Simulation summary

| Crystal | Symmetry | Case | Method | Volume per atom [Å3/atom] | experimental value |
|---|---|---|---|---|---|
| Ga2NAs | Cm | -1% biaxial strain in the (001) plane | MACE-MPA-0 (machine-learned potential) | 17.1 | - |
| fcc Cu | - | - | SCAN | 11.4 | volume = 11.58 Å³/atom (diffraction) |
| orthorhombic O4 Ta1 V1 | Cmmm | +2.4% strain applied along the [001] axis | GGA-PBE | 11.4 | - |
| rhombohedral C1 Si1 Ti2 | R-3m | - | GGA-PBEsol | 12.7 | - |
| rhombohedral Co2 Ni1 Ru1 | R3m | - | GGA-PBE | 11.8 | - |
| rhombohedral O6 Si1 Sn1 W1 | R3 | +1% strain applied along the [0001] axis | PET-OMat-S (machine-learned potential) | 13.5 | - |
| cubic C1 Ru3 Sn1 | Pm-3m | - | PET-OMat-S (machine-learned potential) | 13.7 | - |
| hexagonal B1 In1 Si1 | P6_3/mmc | - | GGA-PBE | 17.9 | - |